DFT results

## cuprite cuprous oxide
LDA results
calculated smallest direct gap: 0.686 eV
measured: band gap 2.2 eV (0 K)

## TiCr3Al2C2 (P3m1), [11-20] axis strained uniaxially by +3%
PBEsol results
mean transverse strain: -0.633 %

## rhodium dioxide (Fm-3m)
PBEsol results
density: 7.872 g/cm³
mean distance to the nearest neighbour: 2.099 Å
lattice constant a: 4.846 Å
shortest distance from Rh to another atom: 2.099 Å
measured: RhO2 (tetragonal, P42/mnm): density 7.2 g/cm³ (298 K)

## sodium metasilicate (Cmc2_1), biaxial ε_∥ = +2.4%, (010) plane
revPBE results
mean electron mass: 0.48 electron masses

## ordered Sn0.25Si0.75O2 (P2/m), Pm atomic arrangement
LDA results
remark: doubtful: it includes the strain energy of another functional's geometry
energy relative to the P2/m order: 0.010 meV/atom

## Hf4VN3 (P6_3/mmc)
PBEsol results
net moment: 0.18 μB per atom

## RuFe (Pm-3m)
r2SCAN results
remark: doubtful
volume: 13.1 Å³ per atom

## hcp cobalt (P6_3/mmc), biaxial ε_∥ = -1.2%, (0001) plane
PBEsol results
strain normal to the (0001) plane: 0.675 %

## Ba2TiSnO6 (P4/mmm), biaxial ε_∥ = -0.5%, (001) plane
HSE06 results
remark: doubtful: the step to a band edge, which was taken from another method's bands, may not hold here
calculated band gap: 3.25 eV

## HgTlAsCl (P3m1), at a pressure of 2 GPa
rev-vdW-DF2 results
volume: 29.3 Å³ per atom

## ScTi4AlN2 (P-6m2)
MACE-MPA-0 (machine-learned potential) results
shear modulus (Hill average): 61.11 GPa
Young's modulus (Hill average): 158.8 GPa
elastic constant C11: 266.6 GPa
elastic constant C12: 73.46 GPa
elastic constant C13: 65.26 GPa
elastic constant C33: 245.1 GPa

## zinc metastannate (R32), biaxial ε_∥ = -1%, (0001) plane
PBEsol results
strain normal to the (0001) plane: 0.916 %

## ordered W0.5Mo0.5Se2 (P-6m2), biaxial ε_∥ = +3%, (0001) plane
GFN1-xTB (tight binding) results
energy relative to the unstrained cell: 18.41 meV/atom
mean in-plane stress, positive in tension: 4.828 GPa

## marcasite-type nickel diarsenide
SevenNet-l3i5 (machine-learned potential) results
volume: 16.7 Å³ per atom
measured: volume 16.29 Å³/atom (diffraction)

## AgIn5S8 (F-43m)
PET-MAD-S 1.6 (machine-learned potential) results
energy of formation: -0.75 eV per atom

## HgZnS2 (P3m1)
mBJ results
calculated smallest direct gap: 1.588 eV